DFT results

- orthorhombic iron ditelluride: MS2 spin magnetic moment of Fe 0.00 Bohr magnetons
- delafossite CuFeO2 (R-3m): r2SCANh spin magnetic moment of Fe 3.99 Bohr magnetons; vs measured: ordered moment 4.4 μB (for Fe, by neutron diffraction)
- orthorhombic iron diselenide: optB88-vdW spin magnetic moment of Fe 0.00 Bohr magnetons
- lead hexaferrite (P6_3/mmc, hexagonal): DFT-PBE spin magnetic moment of Fe 3.56 Bohr magnetons, spin magnetic moment of O 0.39 Bohr magnetons
- triiron phosphide (I-4, tetragonal): PBE+D3 spin magnetic moment of Fe 2.12 Bohr magnetons; vs measured: ordered moment 1.25 μB (Fe3P type, for Fe, Fe(III) site, neutron diffraction)
- diiron arsenide (P4/nmm, tetragonal): r2SCAN+D4 spin magnetic moment of Fe 2.92 Bohr magnetons; vs measured: ordered moment 2.05 μB (Cu2Sb type, for Fe, site M(II))
- Fe2B2O5 (P-1): optB86b-vdW spin magnetic moment of Fe 3.36 Bohr magnetons
- B20 iron monogermanide (P2_13, cubic): DFT-r2SCAN spin magnetic moment of Fe 2.27 Bohr magnetons; vs measured: ordered moment 1 μB (for Fe)
- NdFeO3 (Pnma): HSE06+D3 (remark: 4f moments left out) spin magnetic moment of Fe 3.96 Bohr magnetons; vs measured: ordered moment 4.57 μB (for Fe, 43 K, neutron powder diffraction)
- andradite (Fe2Ca3Si3O12): r2SCAN0 spin magnetic moment of Fe 4.17 Bohr magnetons
- strontium iron arsenide (I4/mmm, tetragonal): BLYP spin magnetic moment of Fe 2.10 Bohr magnetons; vs measured: ordered moment 0.94 μB (for Fe)
- orthorhombic lanthanum iron oxide (Pnma, orthorhombic): revPBE spin magnetic moment of Fe 3.61 Bohr magnetons; vs measured: ordered moment 4.65 μB (for Fe, 43 K, neutron powder diffraction)
- iron(III) oxychloride (Pmmn, orthorhombic): B3LYP (remark: it relaxed far from the starting structure) spin magnetic moment of Fe 3.87 Bohr magnetons
- α-Fe2O3 (R-3c): DFT-HSE06 spin magnetic moment of Fe 3.93 Bohr magnetons; vs measured: ordered moment 4.9 μB (α, for Fe, 4.2 K)
- LuFe2O4 (R-3m): PBE+D3 (remark: D3 may have made this false) spin magnetic moment of Fe 3.34 Bohr magnetons
- jacobsite (manganous ferrite), lattice parameters and atomic positions from r2SCAN+U: PBEsol with its own U and V spin magnetic moment of Fe 3.99 Bohr magnetons; vs measured: ordered moment 4.6 μB (spinel, for Fe, 4.2 K, octahedral B-site average, about 90% Fe, rest Mn, neutron diffraction)
- LiFePO4 (Pnma): DFT-r2SCAN spin magnetic moment of Fe 3.39 Bohr magnetons; vs measured: ordered moment 4.09 μB (for Fe)
- tetragonal FeTe (P4/nmm): r2SCAN+D4 spin magnetic moment of Fe 3.08 Bohr magnetons; vs measured: ordered moment 2 μB (for Fe, approximate, slightly off-stoichiometric)
- orthorhombic perovskite samarium ferrite: DFT-HSE06 (remark: 4f moments left out) spin magnetic moment of Fe 3.98 Bohr magnetons; vs measured: ordered moment 3.692 μB (single crystal, for Fe, single-crystal neutron diffraction at 300 K)
- L12 Ni3Fe: optB86b-vdW spin magnetic moment of Fe 2.88 Bohr magnetons, spin magnetic moment of Ni 0.67 Bohr magnetons; vs measured: ordered moment 2.97 μB (for Fe, neutron diffraction), ordered moment 0.62 μB (Cu3Au type, for Ni, ordered state)
- Fe4O5 (Cmcm, orthorhombic): LAK spin magnetic moment of Fe 3.77 Bohr magnetons, spin magnetic moment of O 0.21 Bohr magnetons
- theta-Al13Fe4: BEEF-vdW spin magnetic moment of Fe 0.00 Bohr magnetons
- Fe3Al2Si3O12 (Ia-3d): MS2 spin magnetic moment of Fe 3.48 Bohr magnetons
- spinel FeCr2S4 (Fd-3m): OFR2 spin magnetic moment of Fe 2.98 Bohr magnetons, spin magnetic moment of Cr 2.54 Bohr magnetons; vs measured: ordered moment 3.69 μB (for Fe, at 4 K, by neutron diffraction, on a powder), ordered moment 2.64 μB (cubic spinel, for Cr, 4 K, neutron powder diffraction)
- D03 Fe3Ga (Fm-3m): vdW-DF2 spin magnetic moment of Fe 2.42 Bohr magnetons; vs measured: ordered moment 1.5 μB (for Fe, 298 K, site A)
- B27 iron monoboride: AM05 spin magnetic moment of Fe 1.11 Bohr magnetons; vs measured: ordered moment 1.1 μB (for Fe, 4 K, magnetisation)
- ferberite (ferrous tungstate) (P2/c, monoclinic): BEEF-vdW spin magnetic moment of Fe 3.37 Bohr magnetons; vs measured: ordered moment 4.75 μB (for Fe, at 30 K, by neutron diffraction, on a powder)
- Fe2BP3O12 (P63/m): vdW-DF3-opt2 spin magnetic moment of Fe 3.74 Bohr magnetons